Q: What does CHGNet 0.3.0 (machine-learned potential) give for SnPbZnMgS₄ (space group P2/m) (uniaxial strain ∥ [010]: +2.4%)?
A: The volume is 21.4 Å³ per atom.

Task: estimate the SevenNet-l3i5 (machine-learned potential) result for Mg₂GeSiAs₄ (space group I4̄).
Answer: volume 24.9 Å³ per atom

Task: estimate the MACE-MPA-0 (machine-learned potential) result for Al₄TaTi₃ (space group C2).
Answer: lowest optical phonon at the zone centre (negative if imaginary) 99.66 cm⁻¹

Task: estimate the HSE06 result for Sn₂VTa (space group I4mm).
Answer: volume 20.6 Å³ per atom

Task: estimate the HSE06 result for GdNiAs (space group P63/mmc).
Answer: density of states within about 0.2 eV of the Fermi level 0.257 states/eV per atom, spin polarisation near the Fermi level 69.72 % and largest spin moment on one atom 7.098 μB

Q: What does MS1 give for AlLuO₃ (space group R32)?
A: The volume is 11.0 Å³ per atom.

Q: What does HSE06 give for NbHf₂Ge (space group P4/mmm)?
A: The lowest optical phonon at the zone centre (negative if imaginary) is 95.24 cm⁻¹.

Q: What does HSE06 give for Bi₄Se₃O₄ (space group Amm2)?
A: The lowest optical phonon at the zone centre (negative if imaginary) is -35.18 cm⁻¹.

Q: What does PBEsol give for Ni₃Zr₈Ge (space group P422) (keeping the Zr₈Si₃Ge lattice)?
A: The lowest optical phonon at the zone centre (negative if imaginary) is 63.44 cm⁻¹.

Task: estimate the PET-OMat-S (machine-learned potential) result for Mg₃Rb₂SiAs₄ (space group C222).
Answer: bulk modulus 22 GPa

Q: What does PBEsol give for Ni₂Ge (space group P6₃/mmc) (biaxial ε_∥ = +0.5%, (112̄0) plane)?
A: The density of states within about 0.2 eV of the Fermi level is 0.611 states/eV per atom, the energy relative to the unstrained cell is 0.487 meV/atom and the mean in-plane stress, positive in tension is 1.209 GPa.

Q: What does r2SCAN+D4 give for stibnite (Sb₂S₃) (biaxial ε_∥ = +3%, (001) plane)?
A: The volume is 25.8 Å³ per atom.
In experiments on unstrained Sb2S3 (Pnma), the volume is 24.37 Å³/atom (diffraction).

Q: What does LDA give for BiInScO₂ (space group I4mm)?
A: The density of states within about 0.4 eV of the Fermi level is 0.210 states/eV per atom.

Q: What does r2SCAN give for Hg5Zn2Te7 (space group I-4m2)?
A: The lattice constant a is 4.550 Å, the lattice constant c is 45.20 Å, the density is 7.196 g/cm³ and the mean distance to the nearest neighbour is 2.768 Å.

Q: What does HSE06 give for Rh₂Mo (space group Immm)?
A: The lowest optical phonon at the zone centre (negative if imaginary) is 136.4 cm⁻¹.

Q: What does rev-vdW-DF2 give for In₂Zn₂SrBa (space group P3̄m1)?
A: The density of states within about 0.2 eV of the Fermi level is 0.518 states/eV per atom.

Q: What does HSE06+D3 give for W₂ZrO₈ (space group P3̄m1) (remark: doubtful: two programs disagree under rVV10)?
A: The lattice constant a is 5.882 Å and the lattice constant c is 6.184 Å.

Q: What does r2SCAN give for HgRb₂GeSe₄ (space group I4̄2m)?
A: The volume is 30.2 Å³ per atom.

Q: What does r2SCAN give for AuAl (space group Pm-3m)?
A: The volume is 16.1 Å³ per atom.

Q: What does N12 give for Ca2FeO3 (space group P-3m1)?
A: The calculated band gap is 0.00 eV.

Task: estimate the r2SCAN+D3(BJ) result for 3R-InSe (under 3 GPa).
Answer: change in volume -8.085 %

Task: estimate the HSE06 result for Al₂AuTi₃ (space group P4/mmm).
Answer: elastic constant C33 182.6 GPa, elastic constant C44 109.1 GPa, Poisson's ratio (Hill average) 0.279, longitudinal speed of sound in a polycrystal 5.723 km/s, transverse speed of sound in a polycrystal 3.167 km/s and elastic Debye temperature 415.3 K

Task: estimate the r2SCAN result for RaMgPH (space group P3m1) (remark: without LO-TO splitting).
Answer: top optical phonon 1038 cm⁻¹

Q: What does SCAN give for ordered Sn₀.₅Ge₀.₂₅Si₀.₂₅ (space group Pmm2)?
A: The density of states within about 0.2 eV of the Fermi level is 0.046 states/eV per atom.

Q: What does r2SCAN+SOC give for RhMgAgH₆ (space group F4̄3m) (remark: doubtful)?
A: The hole mass (harmonic mean over directions) is 1.158 m_e.

Task: estimate the WC result for AlScCu₂O₄ (space group R3̄m) ((1,1) superlattice).
Answer: calculated band gap 1.88 eV

Q: What does LDA give for Al2GeS (space group I-42d) (-1.5% biaxial strain in the (110) plane) (remark: without LO-TO splitting)?
A: The top optical phonon is 403 cm⁻¹.

Q: What does HSE06 give for Cu₄ScMg (space group F4̄3m)?
A: The volume is 14.8 Å³ per atom.

Q: What does PET-MAD-S 1.6 (machine-learned potential) give for In₇As₂Sb₅ (space group R3m) (uniaxial strain ∥ [112̄0]: -0.75%)?
A: The lowest optical phonon at the zone centre (negative if imaginary) is 21.05 cm⁻¹.

Q: What does PBEsol give for Co₂C (space group Pnnm) (uniaxial strain ∥ [100]: -1.2%)?
A: The density of states within about 0.2 eV of the Fermi level is 0.900 states/eV per atom, the energy relative to the unstrained cell is 0.877 meV/atom and the uniaxial stress, positive in tension is -2.695 GPa.

Q: What does r2SCAN give for In₂AuAg₃La₂Mg₂ (space group C2) (keeping the Mg₂La₂Ag₃AuAl₂ lattice)?
A: The density of states within about 0.2 eV of the Fermi level is 0.676 states/eV per atom.

Task: estimate the rVV10 result for In₃TlH₄S₄ (space group P1).
Answer: bulk modulus 15 GPa